Simulation summary

compound; system; functional; remark; highest optical phonon frequency at Γ [1/cm]; experimental value
GaSb; (001) biaxial strain, ε = +1%; PET-OMat-S (machine-learned potential); without LO-TO splitting; 209; unstrained GaSb (zinc blende, F-43m): highest zone-centre phonon = 225.6 cm⁻¹ (Raman scattering)